With r2SCAN, we obtain for orthorhombic Ni4Y3Ge4 (Immm, No. 71) an atomic volume of 17.4 A^3/atom. Calculations on Ti3Nb2 (I4/mmm) with optB86b-vdW yield an atomic volume of 17.1 A^3/atom. Calculations on orthorhombic MnMg4O5 (Immm, No. 71) with HSE06 yield an atomic volume of 9.6 A^3/atom. With r2SCAN+rVV10, we obtain for monoclinic Al2Zn3Te6 (C2, No. 5) an atomic volume of 29.6 A^3/atom. Calculations on orthorhombic InAsTe (Pnma, No. 62) with r2SCAN yield an atomic volume of 31.9 A^3/atom. With r2SCAN+rVV10, we obtain for tetragonal BaSe2S (P-421m, No. 113) an atomic volume of 27.4 A^3/atom. Calculations on orthorhombic Ba5As2O2 (Ima2, No. 46) with r2SCAN+rVV10 yield an atomic volume of 31.7 A^3/atom. Calculations on rhombohedral B4C (R-3m, No. 166) with r2SCAN yield an atomic volume of 7.4 A^3/atom. Experiment gives CuHf2 (I4/mmm) a volume of 18.64 Å³/atom (diffraction). With r2SCAN, we obtain for MoSi2-type CuHf2 (I4/mmm, No. 139) an atomic volume of 18.5 A^3/atom. When FeEr2Si2 (C2/m) is measured, the volume is 18.53 Å³/atom (diffraction). Calculations on monoclinic FeEr2Si2 (C2/m, No. 12) with r2SCAN yield an atomic volume of 18.7 A^3/atom. Calculations on tetragonal GaPdZr4 (I422, No. 97) with r2SCAN yield an atomic volume of 20.2 A^3/atom. Calculations on triclinic W7Ba8N24S (P1, No. 1) with HSE06 yield an atomic volume of 16.7 A^3/atom. With PBEsol, we obtain for LuAuAl (P-62m) an atomic volume of 19.5 A^3/atom. Calculations on cubic Ga12PtTb4 (Im-3m, No. 229) with r2SCAN yield an atomic volume of 18.5 A^3/atom. With r2SCAN, we obtain for monoclinic ordered Ba0.8Ca0.2TiO3 (Cm, No. 8) an atomic volume of 12.7 A^3/atom. Calculations on orthorhombic Pt3Sr2 (Cmce, No. 64) with r2SCAN yield an atomic volume of 23.2 A^3/atom. Calculations on cubic RuNiLiSi (F-43m, No. 216) with r2SCAN yield an atomic volume of 11.1 A^3/atom. Calculations on Sm2ZrS5 (Pnma) with r2SCAN+rVV10 yield an atomic volume of 20.8 A^3/atom. Calculations on cubic FeZr26P27 (Fm-3m, No. 225) with r2SCAN yield an atomic volume of 18.4 A^3/atom. Calculations on orthorhombic Al5Zn2Ba (Immm, No. 71) with r2SCAN yield an atomic volume of 19.9 A^3/atom. With r2SCAN, we obtain for NpPu6O12 (R-3) an atomic volume of 15.2 A^3/atom. With HSE06, we obtain for Na2SnSi3O9 (P63/m) an atomic volume of 12.7 A^3/atom. With r2SCAN, we obtain for orthorhombic MoYO3 (Pnma, No. 62) an atomic volume of 12.1 A^3/atom. With HSE06+D3, we obtain for monoclinic W2Ba2N5 (C2/m, No. 12) an atomic volume of 16.2 A^3/atom. With HSE06, we obtain for orthorhombic AgSrAsO4 (Pnma, No. 62) an atomic volume of 15.3 A^3/atom. With r2SCAN+rVV10, we obtain for tetragonal Cu2SrSb2 (P4/nmm, No. 129) an atomic volume of 22.1 A^3/atom. With r2SCAN, we obtain for orthorhombic ZrSc2O (Cmmm, No. 65) an atomic volume of 17.6 A^3/atom. Calculations on orthorhombic NiMnP2 (Pmc21, No. 26) (spin-unpolarized) with r2SCAN yield an atomic volume of 11.6 A^3/atom. Calculations on tetragonal FeCaC (P4/nmm, No. 129) with r2SCAN+rVV10 yield an atomic volume of 16.0 A^3/atom. Calculations on trigonal Fe3Hf (P3m1, No. 156) with r2SCAN yield an atomic volume of 13.9 A^3/atom. Calculations on trigonal PbKIO6 (P312, No. 149) with r2SCAN yield an atomic volume of 16.8 A^3/atom. With r2SCAN, we obtain for ZrCo2B2 (I4/mmm) an atomic volume of 10.2 A^3/atom.